Calculations on MnSiCO (Cm, monoclinic) ((001)-plane biaxial strain: +0.75%) with GGA-PBE yield an atomic volume of 11.4 Å³ per atom.
When unstrained W (Im-3m) is measured, the volume is 15.85 Å³/atom (298 K, diffraction). With GGA-PBE, we obtain for W ((001)-plane biaxial strain: +2%) an atomic volume of 16.4 Å³ per atom.
With r²SCAN, we obtain for TiSi (Cmmm, orthorhombic) an atomic volume of 14.4 Å³ per atom.
With PET-MAD-S 1.6 (machine-learned potential), we obtain for zinc-blende MgSe an atomic volume of 26.4 Å³ per atom.
Calculations on SnGe4SeTe4 (Cm, monoclinic) with PET-OMAD-S (machine-learned potential) yield an atomic volume of 26.2 Å³ per atom.
With GGA-PBEsol, we obtain for Fe6Ga2C (P4/mmm, tetragonal) ((100)-plane biaxial strain: -3.6%) an atomic volume of 10.5 Å³ per atom.
Calculations on ScSb3Se3Te3 (Cm) (at 3 GPa) with LDA yield an atomic volume of 26.1 Å³ per atom.
With MACE-MPA-0 (machine-learned potential), we obtain for FeAu2Ni4 (R-3m, rhombohedral) an atomic volume of 13.5 Å³ per atom.
Measurements on unstrained GeO2 (P42/mnm) find a volume of 9.21 Å³/atom (diffraction). Calculations on rutile GeO2 (P4_2/mnm, tetragonal) (-3.6% axial strain in the [001] direction) with rSCAN yield an atomic volume of 9.2 Å³ per atom.
Calculations on Y2ScInN4 (I-4m2, tetragonal) with GGA-PBE yield an atomic volume of 13.6 Å³ per atom.
With GGA-PBEsol, we obtain for ordered Ge0.5Si2.5N4 (I-4, tetragonal) an atomic volume of 9.9 Å³ per atom.
In the lab, unstrained Ta2C (P-3m1) shows a volume of 13.77 Å³/atom (293 K, diffraction). With GGA-PBEsol, we obtain for anti-CdI2-type Ta2C ((0001)-plane biaxial strain: -1%) an atomic volume of 13.4 Å³ per atom.
Calculations on LaSc (P4/mmm, tetragonal) with PET-OMat-S (machine-learned potential) yield an atomic volume of 30.6 Å³ per atom.
Measurements on CdS (F-43m) find a volume of 24.81 Å³/atom (diffraction). With Stillinger-Weber (force field), we obtain for zinc-blende CdS (F-43m) an atomic volume of 24.8 Å³ per atom.
Experimentally, BaTiS3 (P63/mmc) has a volume of 22.92 Å³/atom (diffraction). Calculations on hexagonal BaTiS3 (P63/mmc) with LDA yield an atomic volume of 21.3 Å³ per atom.
Calculations on MnCoNi2 (Pmmm) (+1% uniaxial strain along [001]) with MEAM (force field) yield an atomic volume of 11.4 Å³ per atom.
Calculations on Ca2PbSnO6 (P4/mmm, tetragonal) with GGA-PBE yield an atomic volume of 14.7 Å³ per atom.
With MACE-MPA-0 (machine-learned potential), we obtain for Ta2NbP3 (Pmc2_1, orthorhombic) an atomic volume of 16.0 Å³ per atom.
Calculations on In2Ga4As5Sb (P3m1) (-1% uniaxial strain along [11-20]) with PET-OMat-S (machine-learned potential) yield an atomic volume of 26.6 Å³ per atom.
With PET-OMat-S (machine-learned potential), we obtain for MgAl2ZrO6 (R32) (at 3 GPa) an atomic volume of 9.5 Å³ per atom.
In the lab, unstrained Si2N2O (Cmc21) shows a volume of 11.76 Å³/atom (diffraction). With GGA-PBEsol, we obtain for Si2N2O (Cmc2_1, orthorhombic) ((001)-plane biaxial strain: +3%) an atomic volume of 12.6 Å³ per atom.
As measured, WO3 (P6/mmm) has a volume of 14.99 Å³/atom (diffraction). With LDA, we obtain for hexagonal WO3 (P6/mmm, hexagonal) an atomic volume of 14.9 Å³ per atom.
As measured, Se (P21/c) has a volume of 29.25 Å³/atom (150 K, diffraction). Calculations on Se (C2/m, monoclinic) with PBE+D3(BJ) yield an atomic volume of 22.0 Å³ per atom.
With r²SCAN, we obtain for Sc5AlN6 (C2/m, monoclinic) an atomic volume of 10.9 Å³ per atom.